{"compound": "tetragonal MgPdAu₆", "space_group": "I4/mmm", "system": "biaxially strained by -2.4% in the (001) plane, cell otherwise fixed", "method": "BLYP", "DOS near E_F (about ±0.2 eV) [states/eV per atom]": 0.278}
{"compound": "tetragonal Pt₃PdCo₄", "space_group": "P4mm", "system": "ferromagnetic configuration", "method": "PBEsol+SOC", "magnetic moment [μB per atom]": 1.05}
{"compound": "tetragonal ZnAc₂O₄", "space_group": "I4/mmm", "system": "biaxially strained by +1% in the (001) plane, cell otherwise fixed", "method": "MACE-MPA-0+D3(BJ) (machine-learned potential)", "mean in-plane stress (negative in compression) [GPa]": 3.102}
{"compound": "trigonal MnCo₃Al₂", "space_group": "P3̄m1", "method": "SevenNet-l3i5 (machine-learned potential)", "E_f [eV per atom]": -0.48}
{"compound": "NbMnFe", "space_group": "Imma", "system": "+2% uniaxial strain along [100], other dimensions held", "method": "DFT (PBEsol)", "calculated E_g [eV]": 0.00}
{"compound": "orthorhombic VMoNi₄", "space_group": "Pmmn", "method": "hybrid DFT (HSE06)", "remark": "doubtful: it includes the strain energy of another functional's geometry", "E_f [eV per atom]": -0.04}
{"compound": "orthorhombic Mg₄SSe₂Te", "space_group": "Pmm2", "system": "at 2 GPa", "method": "rSCAN", "calculated lowest direct bandgap [eV]": 2.623}
{"compound": "trigonal RbCrVCl₆", "space_group": "P3̄1c", "method": "PBEsol+DMFT", "maximum PM-phase persistent d-shell moment [μ_B]": 3.005, "largest instantaneous d-shell moment m_inst [μ_B]": 3.125}
{"compound": "NaSrLaBr6", "space_group": "P3", "method": "DFT (r2SCAN)", "remark": "doubtful", "hole conductivity effective mass (directional harmonic mean) [m_e]": 2.142}
{"compound": "tetragonal KLiCrO₄", "space_group": "I4̄", "method": "DFT (PBEsol)", "atomic volume [Å³/atom]": 17.3, "observed": "KLiCrO4 (Pna21): volume 15.01 Å³/atom (diffraction)"}
{"compound": "ZnCuMo2O8", "space_group": "P-1", "system": "at 8 GPa", "method": "PBEsol+DMFT", "maximum PM-phase persistent d-shell moment [μ_B]": 0.814, "largest instantaneous d-shell moment m_inst [μ_B]": 0.932}
{"compound": "trigonal ZnMoN₂", "space_group": "P3̄m1", "method": "hybrid DFT (HSE06)", "calculated E_g [eV]": 0.00}